PBE+D3(BJ) run on inverse perovskite Ba3PbO finished: longitudinal wave speed cL in a polycrystal = 3.424 km s⁻¹, transverse sound velocity vt of the polycrystalline aggregate = 2.086 km s⁻¹, Debye characteristic temperature from elastic data = 212.1 K
PET-OMat-S (machine-learned potential) run on PbTe in Fm-3m, at 4 GPa finished: longitudinal wave speed cL in a polycrystal = 3.022 km s⁻¹, transverse sound velocity vt of the polycrystalline aggregate = 1.536 km s⁻¹, Debye characteristic temperature from elastic data = 160.6 K; vs experiment: PbTe (Fm-3m) at ambient pressure: longitudinal speed of sound 2807 m/s, transverse speed of sound 1559 m/s, Debye temperature 136 K (from elastic constants, ultrasonic wave velocity)
PET-MAD-S 1.6 (machine-learned potential) run on CaF2-type PtAl2 finished: longitudinal wave speed cL in a polycrystal = 4.620 km s⁻¹, transverse sound velocity vt of the polycrystalline aggregate = 2.039 km s⁻¹, Debye characteristic temperature from elastic data = 265.3 K
PBEsol run on antiperovskite Sr3PbO in Pm-3m (remark: doubtful) finished: longitudinal wave speed cL in a polycrystal = 3.945 km s⁻¹, transverse sound velocity vt of the polycrystalline aggregate = 2.429 km s⁻¹, Debye characteristic temperature from elastic data = 266.3 K
MACE-MPA-0+D3(BJ) (machine-learned potential) run on BaSrZr2O6 in Fm-3m, No. 225 finished: longitudinal wave speed cL in a polycrystal = 7.045 km s⁻¹, transverse sound velocity vt of the polycrystalline aggregate = 4.001 km s⁻¹, Debye characteristic temperature from elastic data = 538.7 K
MACE-MPA-0 (machine-learned potential) run on FeMo in Pm-3m, No. 221 finished: longitudinal wave speed cL in a polycrystal = 5.078 km s⁻¹, transverse sound velocity vt of the polycrystalline aggregate = 1.937 km s⁻¹, Debye characteristic temperature from elastic data = 275.2 K
PBEsol+D3(BJ)-ATM run on YAlO3 in Imma, No. 74 finished: longitudinal wave speed cL in a polycrystal = 7.963 km s⁻¹, transverse sound velocity vt of the polycrystalline aggregate = 4.385 km s⁻¹, Debye characteristic temperature from elastic data = 677.4 K; vs experiment: YAlO3 (Pnma): longitudinal speed of sound 8.13 km/s (at room temperature, from the elastic moduli and density); YAlO3 (perovskite structure, Pnma): transverse speed of sound 4.57 km/s (polycrystal)
MACE-MPA-0 (machine-learned potential) run on CuIn2O4 in Fd-3m, No. 227 finished: longitudinal wave speed cL in a polycrystal = 5.075 km s⁻¹, transverse sound velocity vt of the polycrystalline aggregate = 2.534 km s⁻¹, Debye characteristic temperature from elastic data = 358.1 K
CHGNet 0.3.0 (machine-learned potential) run on Ni3Ga in Pm-3m, on the lattice of Ni3Si finished: longitudinal wave speed cL in a polycrystal = 5.840 km s⁻¹, transverse sound velocity vt of the polycrystalline aggregate = 2.327 km s⁻¹, Debye characteristic temperature from elastic data = 356.4 K
PET-MAD-S 1.6+D3(BJ) (machine-learned potential) run on rock-salt SrO finished: longitudinal wave speed cL in a polycrystal = 5.877 km s⁻¹, transverse sound velocity vt of the polycrystalline aggregate = 3.477 km s⁻¹, Debye characteristic temperature from elastic data = 445.9 K; vs experiment: longitudinal speed of sound 5.817 km/s (rock salt, single crystal, 298 K, Hill average from single-crystal constants, ultrasonic pulse), transverse speed of sound 3.49 km/s (240 K, Hill average of single-crystal elastic constants), Debye temperature 438.5 K (rock salt, 296 K, from elastic constants, Hill average of single-crystal elastic constants, ultrasonic pulse)
MACE-MPA-0 (machine-learned potential) run on BaSrRu2O6 in Fm-3m, No. 225 finished: longitudinal wave speed cL in a polycrystal = 6.074 km s⁻¹, transverse sound velocity vt of the polycrystalline aggregate = 3.023 km s⁻¹, Debye characteristic temperature from elastic data = 429.3 K
PET-OMat-S (machine-learned potential) run on CsCl-type RuTi finished: longitudinal wave speed cL in a polycrystal = 6.443 km s⁻¹, transverse sound velocity vt of the polycrystalline aggregate = 3.583 km s⁻¹, Debye characteristic temperature from elastic data = 485.8 K
rVV10 run on cubic diamond (C) finished: longitudinal wave speed cL in a polycrystal = 17.85 km s⁻¹, transverse sound velocity vt of the polycrystalline aggregate = 12.15 km s⁻¹, Debye characteristic temperature from elastic data = 2200 K; vs experiment: longitudinal speed of sound 18.2 km/s (diamond, 298 K), transverse speed of sound 12.304 km/s (cubic, 0 K), Debye temperature 1840 K (diamond, measured at about half the Debye temperature)
PET-MAD-S 1.6 (machine-learned potential) run on BaI2 in Fm-3m, No. 225 finished: longitudinal wave speed cL in a polycrystal = 2.571 km s⁻¹, transverse sound velocity vt of the polycrystalline aggregate = 1.200 km s⁻¹, Debye characteristic temperature from elastic data = 111.0 K
CHGNet 0.3.0 (machine-learned potential) run on rock-salt TaC in Fm-3m finished: longitudinal wave speed cL in a polycrystal = 4.909 km s⁻¹, transverse sound velocity vt of the polycrystalline aggregate = 1.975 km s⁻¹, Debye characteristic temperature from elastic data = 297.0 K; vs experiment: Debye temperature 459 K (NaCl type, 298 K, diffraction, X-ray Debye-Waller factors)
PBEsol run on zinc-blende HgTe finished: longitudinal wave speed cL in a polycrystal = 2.781 km s⁻¹, transverse sound velocity vt of the polycrystalline aggregate = 1.346 km s⁻¹, Debye characteristic temperature from elastic data = 138.2 K; vs experiment: longitudinal speed of sound 2.76 km/s (298 K), Debye temperature 141 K (from elastic constants, from ultrasonic elastic constants)
MACE-MPA-0 (machine-learned potential) run on TiNbCo4 in F-43m, No. 216 finished: longitudinal wave speed cL in a polycrystal = 5.960 km s⁻¹, transverse sound velocity vt of the polycrystalline aggregate = 2.853 km s⁻¹, Debye characteristic temperature from elastic data = 409.8 K
MACE-MPA-0+D3(BJ) (machine-learned potential) run on Ba2YbSbO6 in Fm-3m, No. 225 finished: longitudinal wave speed cL in a polycrystal = 4.875 km s⁻¹, transverse sound velocity vt of the polycrystalline aggregate = 2.748 km s⁻¹, Debye characteristic temperature from elastic data = 366.5 K
PET-OMat-S (machine-learned potential) run on NaCl-type BaSe finished: longitudinal wave speed cL in a polycrystal = 3.619 km s⁻¹, transverse sound velocity vt of the polycrystalline aggregate = 2.076 km s⁻¹, Debye characteristic temperature from elastic data = 205.3 K
AM05 run on antifluorite Mg2Sn in Fm-3m, on the lattice of Mg2Pb finished: longitudinal wave speed cL in a polycrystal = 4.452 km s⁻¹, transverse sound velocity vt of the polycrystalline aggregate = 2.679 km s⁻¹, Debye characteristic temperature from elastic data = 293.8 K; vs experiment: unstrained Mg2Sn (Fm-3m): Debye temperature 240 K (300 K)
PET-MAD-S 1.6 (machine-learned potential) run on Ta in Im-3m, No. 229, at 2 GPa finished: longitudinal wave speed cL in a polycrystal = 3.358 km s⁻¹, transverse sound velocity vt of the polycrystalline aggregate = 1.480 km s⁻¹, Debye characteristic temperature from elastic data = 190.2 K; vs experiment: Ta (Im-3m) at ambient pressure: longitudinal speed of sound 4159 m/s, or 4.159 km/s (293 K), transverse speed of sound 2 km/s (293 K), Debye temperature 240 K (calorimetric, limit at 0 K)
SevenNet-0 (machine-learned potential) run on Pd3Fe in Pm-3m, on the lattice of Co3Fe finished: longitudinal wave speed cL in a polycrystal = 6.152 km s⁻¹, transverse sound velocity vt of the polycrystalline aggregate = 3.293 km s⁻¹, Debye characteristic temperature from elastic data = 489.4 K
CHGNet 0.3.0 (machine-learned potential) run on cubic perovskite BaNbO3 in Pm-3m, No. 221 finished: longitudinal wave speed cL in a polycrystal = 5.636 km s⁻¹, transverse sound velocity vt of the polycrystalline aggregate = 2.764 km s⁻¹, Debye characteristic temperature from elastic data = 380.6 K
PET-MAD-S 1.6 (machine-learned potential) run on HgS2 in Pa-3, No. 205 (remark: doubtful: the cell is unstable against strain in DFT) finished: longitudinal wave speed cL in a polycrystal = 2.983 km s⁻¹, transverse sound velocity vt of the polycrystalline aggregate = 0.955 km s⁻¹, Debye characteristic temperature from elastic data = 114.7 K
PBEsol run on CrHfCN in P4/mmm, No. 123 finished: longitudinal wave speed cL in a polycrystal = 6.812 km s⁻¹, transverse sound velocity vt of the polycrystalline aggregate = 4.046 km s⁻¹, Debye characteristic temperature from elastic data = 611.5 K
PET-OMAD-S (machine-learned potential) run on sulvanite-type Cu3TaS4 in P-43m, No. 215, on the lattice of Cu3TaSe4 finished: longitudinal wave speed cL in a polycrystal = 3.467 km s⁻¹, transverse sound velocity vt of the polycrystalline aggregate = 2.124 km s⁻¹, Debye characteristic temperature from elastic data = 249.5 K
PET-OMat-S (machine-learned potential) run on InCo in Pm-3m, No. 221 finished: longitudinal wave speed cL in a polycrystal = 4.383 km s⁻¹, transverse sound velocity vt of the polycrystalline aggregate = 2.189 km s⁻¹, Debye characteristic temperature from elastic data = 294.9 K
PBEsol run on Sc3BSn in Pm-3m, No. 221 finished: longitudinal wave speed cL in a polycrystal = 6.441 km s⁻¹, transverse sound velocity vt of the polycrystalline aggregate = 4.038 km s⁻¹, Debye characteristic temperature from elastic data = 491.6 K
PET-MAD-S 1.6 (machine-learned potential) run on NaCsGeCl6 in F-43m finished: longitudinal wave speed cL in a polycrystal = 3.361 km s⁻¹, transverse sound velocity vt of the polycrystalline aggregate = 1.846 km s⁻¹, Debye characteristic temperature from elastic data = 197.2 K
MACE-MPA-0 (machine-learned potential) run on Fe3PdN in Pm-3m finished: longitudinal wave speed cL in a polycrystal = 5.295 km s⁻¹, transverse sound velocity vt of the polycrystalline aggregate = 2.888 km s⁻¹, Debye characteristic temperature from elastic data = 427.5 K
MACE-MPA-0 (machine-learned potential) run on W6CoCu in Pm-3, No. 200 finished: longitudinal wave speed cL in a polycrystal = 4.754 km s⁻¹, transverse sound velocity vt of the polycrystalline aggregate = 2.499 km s⁻¹, Debye characteristic temperature from elastic data = 338.3 K
PET-OMat-S (machine-learned potential) run on Cs2AgBiBr6 in Fm-3m finished: longitudinal wave speed cL in a polycrystal = 2.485 km s⁻¹, transverse sound velocity vt of the polycrystalline aggregate = 1.142 km s⁻¹, Debye characteristic temperature from elastic data = 114.1 K